Computed values

Formula & Space group & Case & Method & Remark & WF [eV] & measured \\
\hline
Heusler Co$_{2}$MnSi & - & (110) surface plane, 5.8 Å thick layer & LDA & - & 5.07 & - \\
NbSeTe & P6$_{3}$mc, no. 186 & sheet, 1L & PBE+rVV10L & doubtful & 5.02 & - \\
CoC2N2S2 & C2/m & sheet, 1 layer & PBE & - & 4.71 & - \\
NiGe (nickel germanide) & - & (001) film, slab thickness of about 12 Å & r²SCAN & - & 4.54 & - \\
NiSi2 & Fm-3m & (111) surface, 18.7 Å film & PBEsol & - & 4.58 & NiSi2 (Fm-3m): work function = 5.03 eV \\
MgAl$_{5}$ & C2/m, no. 12 & (010) surface plane, 8.8 Å thick layer & PBEsol & - & 3.70 & - \\
Mn2PdNi & - & (110) film, about 8 Å thick (on the ordered crystal's own axes) & PBEsol & - & 4.63 & - \\
CoFe & - & (110) film, thickness ≈ 8 Å, Pt substituted for the outermost Fe & rev-vdW-DF2 & - & 5.53 & - \\
TiNbO4 & Cmmm & (010) surface, 13.5 Å film & PBEsol & - & 4.41 & - \\
Si$_{3}$C & - & (11-20) film, slab thickness of about 8 Å & PBE & - & 4.58 & - \\
BaPSe3 & P21/c & (010) surface, 16.3 Å film & PBE & - & 4.31 & - \\
MoP$_{2}$ (molybdenum diphosphide) & C2/m, no. 12 & (100) surface plane, 3.7 Å thick layer & r²SCAN & - & 4.65 & - \\
TaW & Cmmm, no. 65 & (010) surface plane, 11.4 Å thick layer & PBEsol & - & 4.87 & - \\
WTe$_{2}$ (tungsten ditelluride) & - & $\mathrm{Nb_{W}}$ in a sheet, 12.5% Nb-doped & PBEsol & - & 4.56 & - \\
WMoO$_{6}$ & Amm2, no. 38 & sheet, 1L & PBE & doubtful & 8.05 & - \\
D019 NbCo$_{3}$ & - & (0001) surface plane, 8.3 Å thick layer & WC & - & 5.07 & - \\
hcp Ru & P63/mmc & (0001) surface, 10.7 Å film & LDA & - & 5.33 & work function = 5.51 eV ((0001) face) \\
hexagonal molybdenum phosphide & - & (11-20) surface plane, 8.0 Å thick layer & PBEsol & - & 4.61 & - \\
Mn2NiAu & P4/mmm & (110) surface, 8.3 Å film & PBE & - & 4.44 & - \\
RuIr & P-3m1, no. 164 & (10-10) surface plane, 9.4 Å thick layer & PBE & - & 5.15 & - \\
HfZrSe$_{4}$ & R-3m, no. 166 & (11-20) surface plane, 9.9 Å thick layer & PBEsol & - & 4.94 & - \\
fcc palladium & - & (001) surface plane, 13.7 Å thick layer & PBE & - & 5.11 & Pd (Fm-3m): work function = 5.12 eV (given as chemical potential of solid metal) \\
RuPt$_{4}$ & - & (001) film, approximately 14 Å thick, {110} in cubic notation, with palladium replacing the outermost platinum & PBE & - & 4.40 & - \\
TaNbN$_{2}$ & Pmc2$_{1}$, no. 26 & (010) surface plane, 5.7 Å thick layer & PBE & - & 4.45 & - \\